Task: estimate the PET-MAD-S 1.6 (machine-learned potential) result for Al4GaN5 (Immm).
Answer: cell volume per atom 8.5 A^3/atom

Task: estimate the hybrid DFT (HSE06) result for Pt2CuZn (Pmmm).
Answer: softest optical mode frequency at q = 0 (negative if unstable) 84.53 cm⁻¹

Task: estimate the PET-OMAD-S (machine-learned potential) result for zirconium(III) nitride (ZrN) (P-62m) (-1.2% biaxial strain in the (0001) plane).
Answer: cell volume per atom 12.6 A^3/atom
When unstrained ZrN (Fm-3m) is measured, the volume is 11.99 Å³/atom (diffraction).

Task: estimate the LDA (VWN) result for GaAl2P2As (I-4m2).
Answer: harmonic mean of the directional hole effective masses 0.250 m₀

Q: What does PET-MAD-S 1.6 (machine-learned potential) give for Ca2Ir3Si (R-3m)?
A: The softest optical mode frequency at q = 0 (negative if unstable) is 68.11 cm⁻¹.

Q: What does AM05 give for LaCu2Zn2 (Fmmm)?
A: The mean density of states in a window of roughly ±0.4 eV centred on EF is 0.645 states/eV per atom.

Task: estimate the hybrid DFT (HSE06) result for HfTa2C2 (Immm) (remark: without LO-TO splitting).
Answer: maximum zone-center phonon frequency (no LO-TO splitting) 667 cm⁻¹

Q: What does DFT (PBEsol) give for ScAlN2 (P4/mmm) (remark: without LO-TO splitting)?
A: The maximum zone-center phonon frequency (no LO-TO splitting) is 630 cm⁻¹.

Task: estimate the DFT (r2SCAN) result for Ca2ThS4 (Cmmm) (-4.5% uniaxial strain along [001]) (remark: without LO-TO splitting).
Answer: maximum zone-center phonon frequency (no LO-TO splitting) 293 cm⁻¹

Task: estimate the DFT (r2SCAN) result for PdHgF6 (R-3) (on the lattice of NiHgF6).
Answer: softest optical mode frequency at q = 0 (negative if unstable) 98.40 cm⁻¹, ε∞ (isotropic average) 3.813, static refractive index n(0) averaged over directions 1.953 and signed birefringence (nε − nω) 0.037

Task: estimate the DFT (LDA) result for SnSiSe3 (R-3).
Answer: isotropic shear modulus μ (Hill approximation) 19.66 GPa, modulus of elasticity (Hill average) 51.23 GPa, C11 98.91 GPa, C12 53.11 GPa, C13 31.04 GPa and C33 35.73 GPa

Task: estimate the HSE06+D3(BJ) result for Cd2SbAsBr2 (Pm).
Answer: theoretical electronic band gap 0.96 eV